Compound; Symmetry; Case; Method; Remark; Result; measured
VMoN2; R-3m, rhombohedral; -; MACE-MPA-0 (machine-learned potential); -; "polycrystalline shear modulus in the Voigt-Reuss-Hill approximation 90.25 GPa; VRH Young's modulus 241.9 GPa; stiffness matrix element C11 409.3 GPa; stiffness matrix element C12 197.8 GPa; stiffness matrix element C13 188.2 GPa; stiffness matrix element C33 323.9 GPa"; -
TaWN2; Pmm2, orthorhombic; -3% biaxial strain parallel to (100); DFT (PBE); -; "largest W–ligand distance in the first coordination shell 2.192 Å; ε⊥ (normal to the (100) plane) 1.587 %"; -
PtSSe; C2, monoclinic; -; PET-OMat-S (machine-learned potential); doubtful: it includes the strain energy of another functional's geometry; energy relative to the P3m1 ordering -8.739 meV atom⁻¹; -
BaSr2Nb3O9; P4/mmm; -; MACE-MPA-0 (machine-learned potential); -; cell volume per atom 14 Å3/atom; -
AlGa3Sb3As; Cm; -; r2SCAN+D3(BJ)+SOC; -; theoretical electronic band gap 0.0 eV; -
Pt5Ni3Ge2Si6; Pm, monoclinic; +1.2% strain applied along the [100] axis; DFT (PBE); -; "a 5.609 Å; length of lattice vector b 3.514 Å; cell length c 11.86 Å; volumetric mass density 10.41 g/cm³; average nearest-neighbor distance 2.389 Å; shortest Pt nearest-neighbour distance 2.401 Å"; -
C40 CrSi2; -; -2.25% biaxial strain in (0001), no Poisson relaxation; GW (G0W0 from PBE); -; theoretical smallest direct gap 0.781 eV; unstrained CrSi2 (P6222): smallest direct gap = 0.67 eV (optical absorption)
Hf2SnSiO8; I-4m2, tetragonal; +1.5% biaxial strain parallel to (001); DFT (PBE); -; "lowest optical-branch frequency at the BZ center (negative for an imaginary mode) 54.08 1/cm; mean clamped-ion dielectric constant 4.310; mean long-wavelength refractive index 2.076; ne − no 0.142"; -
LiMnVF6; P42nm; -0.75% biaxial strain in the (110) plane; DFT (PBEsol); -; cell volume per atom 11 Å3/atom; unstrained LiMnVF6 (P42nm): volume = 11.72 Å³/atom (293 K, diffraction)
WVSi2; Pmm2, orthorhombic; -; PW91; doubtful; average electron speed at the Fermi level 3.384 10⁵ m/s; -
ScGaAl2N4; Pm; -; DFT-LDA; -; theoretical electronic band gap 3.3 eV; -
ZrNbMo2N4; P2/m, monoclinic; +1.5% biaxial strain parallel to (001); rev-vdW-DF2; -; average DOS within approximately ±0.2 eV of the Fermi level 0.339 states/eV per atom; -
GeBi2Sb2S7; P-3m1, trigonal; -; rev-vdW-DF2; -; hole effective mass (harmonic mean over directions) 0.365 m0; -
MnCdTe2; R3m; spins alternating (10-11) planes; DFT (PBE); -; highest spin moment of any atom 4.748 Bohr magnetons; -
trigonal Te; P3121, trigonal; +1% biaxial strain in (0001), no Poisson relaxation; GW (G0W0 from PBEsol); -; theoretical smallest direct gap 0.510 eV; unstrained Te (P3221): band gap = 0.33 eV
ZrV4N5; Immm, orthorhombic; +2.4% strain applied along the [100] axis; r2SCAN meta-GGA; doubtful; elastic strain energy 6.108 meV atom⁻¹; -
TaMo2GeSi5; Cm, monoclinic; -; DFT-LDA; doubtful: it includes the strain energy of another functional's geometry; E_f -0.5 eV/atom; -
Pb3In5; C222, orthorhombic; -; DFT-LDA; without LO-TO splitting; ω_max(Γ) 124 1/cm; -
ZnGeAs2; P-4m2; -; DFT (PBE); -; cell volume per atom 24 Å3/atom; ZnGeAs2 (I-42d): volume = 22.40 Å³/atom (diffraction)
HfSiO4; Cmmm, orthorhombic; at 6 gigapascals; DFT (PBE); doubtful; theoretical electronic band gap 1.9 eV; HfSiO4 (amorphous) at ambient pressure: band gap = 6.0 eV
MoReS2Te2; P-6m2, hexagonal; -; DFT (PBE); -; average DOS within approximately ±0.2 eV of the Fermi level 0.345 states/eV per atom; -
Zr4CN3; Pm-3m; at 7.5 GPa; revPBE; -; average DOS within approximately ±0.2 eV of the Fermi level 0.294 states/eV per atom; -
ordered MoS0.75Te1.25; Cm, monoclinic; -1.2% strain applied along the [010] axis; r2SCAN+rVV10; -; "a 28.31 Å; length of lattice vector b 3.358 Å; cell length c 5.885 Å; volumetric mass density 6.747 g/cm³; average nearest-neighbor distance 2.532 Å; shortest Te nearest-neighbour distance 2.695 Å"; -
β-tridymite SiO2; P63/mmc; +1.6% biaxial strain in the (10-10) plane, other dimensions held; r2SCAN meta-GGA; -; mean biaxial stress (tension positive) 5.401 GPa; -